Computed values

PET-MAD-S 1.6 (machine-learned potential) gives TaWMoN3 (P3m1) a bulk modulus of 286 GPa. WC predicts that HfGeO4 (#119) has a volume of 13 Å³/atom. In experiments on HfGeO4 (I41/a), the volume is 10.34 Å³/atom (diffraction). GFN1-xTB (tight binding) predicts that AlB7N8 (#35) (uniaxial strain ∥ [100]: -0.5%) has a volume of 10 Å³/atom. MACE-MPA-0 (machine-learned potential) predicts that AlB2-type VB2 (#191) (-3% (0001) biaxial strain) has a volume of 8 Å³/atom. As measured, unstrained VB2 (P6/mmm) has a volume of 7.93 Å³/atom (295 K, diffraction). PET-OMat-S (machine-learned potential) gives EuAl2Si2 (P-3m1) (+1.5% uniaxial strain along [0001]) an energy relative to the unstrained cell of 1.190 meV/atom and a uniaxial stress, positive in tension of 1.269 GPa. rev-vdW-DF2 gives Ge2Sn5C5 (P3m1) a volume of 17 Å³/atom. PET-OMAD-S+D3(BJ) (machine-learned potential) predicts that K2TeCl3Br3 (#160) has a volume of 29 Å³/atom. PBEsol+D3(BJ) predicts that GaAl2BN4 (#187) (3 GPa) has a calculated smallest direct gap of 2.195 eV. PBE predicts that SnGeO4 (#65) (-3% (010) biaxial strain) (remark: without LO-TO splitting) has a highest zone-center phonon of 822 cm-1. PET-OMat-S (machine-learned potential) gives Ta3WMo3 (#160) a shear modulus (Hill average) of 82.73 GPa, a Young's modulus (Hill average) of 222.0 GPa, an elastic constant C11 of 338.0 GPa, an elastic constant C12 of 179.7 GPa, an elastic constant C13 of 185.2 GPa and an elastic constant C33 of 329.6 GPa. PBEsol gives V5SnN6 (#12) a density of 6.888 g/cm³, a mean distance to the nearest neighbour of 2.015 Å, a lattice constant a of 5.264 Å, a lattice constant b of 8.723 Å, a lattice constant c of 5.031 Å and a β of the conventional cell of 107.3 °. PBEsol gives greenockite (CdS) (starting prototype: wurtzite) a volume of 25 Å³/atom. In the lab, it shows a volume of 25.12 Å³/atom (diffraction).